First-principles data

1. Cd2Zn2S3Se (P3m1): MACE-MPA-0 (machine-learned potential) volume 24.1 Å³ per atom
2. ordered Mg0.5Zn0.5O (Cm), uniaxially strained by -1% along [100]: rigid-ion Morse (force field) volume 11.8 Å³ per atom
3. CuPt-ordered In0.5Al0.5P: LDA volume 22.3 Å³ per atom
4. TaSi4C5 (P3m1), (0001)-plane biaxial strain: -1.5%: r2SCAN volume 10.9 Å³ per atom
5. ordered SnS1.25Se0.75 (Cm), (001)-plane biaxial strain: -2.4%: PBEsol volume 23.4 Å³ per atom
6. Ce3HfO8 (P4/mmm): MACE-MPA-0 (machine-learned potential) volume 12.9 Å³ per atom
7. palladium sulfide (PdS2) (P-3m1): PBE+D3(BJ) volume 16.6 Å³ per atom; vs measured: PdS2 (Pbca): volume = 18.99 Å³/atom (diffraction)
8. hafnium tantalum titanium silicide (HfTa2TiSi4) (Pmm2): PBE volume 16.3 Å³ per atom
9. Ag: LDA volume 16.0 Å³ per atom; vs measured: volume = 17.06 Å³/atom (diffraction)
10. Al5PAs2Sb2 (R3m): LDA volume 24.4 Å³ per atom
11. vacancy-ordered double perovskite Cs2HfCl6: r2SCAN volume 31.9 Å³ per atom
12. cadmium manganese selenide (Cd4MnSe5) (R3m), pressurized to 2 GPa: PBEsol volume 26.5 Å³ per atom
13. titanium tantalum silicide (TiTaSi2) (R-3m), (0001)-plane biaxial strain: +2%: PBE volume 16.9 Å³ per atom
14. Pb3SnSTe3 (P4/mmm), (001)-plane biaxial strain: +1%: PBEsol volume 31.6 Å³ per atom
15. PbPt2S2Te (P-4m2), (100)-plane biaxial strain: -0.8%: PBE volume 24.8 Å³ per atom
16. KInOSe (Pmm2), uniaxially strained by +2.4% along [100]: PBEsol volume 25.9 Å³ per atom
17. TiHf2Si6 (C222): PBEsol volume 15.2 Å³ per atom
18. WSnS2Se2 (P-6m2): PBE+D3(BJ) volume 20.7 Å³ per atom
19. Ge: PBEsol volume 22.8 Å³ per atom; vs measured: volume = 22.64 Å³/atom (298 K, diffraction)
20. ordered GaTe0.5S0.5 (R-3m): PET-OMat-S (machine-learned potential) volume 22.3 Å³ per atom
21. MgHf2O5 (Cmcm), -1.6% uniaxial strain along [010]: SevenNet-0 (machine-learned potential) volume 13.4 Å³ per atom
22. RbAlPBr (Cc), (100)-plane biaxial strain: +1.5%: vdW-DF-C09 volume 30.1 Å³ per atom
23. wurtzite BeTe (P63mc): PBE (remark: doubtful: the cell isn't fully relaxed) volume 22.5 Å³ per atom
24. HfTeO4 (Cmmm): PBE (remark: doubtful) volume 13.7 Å³ per atom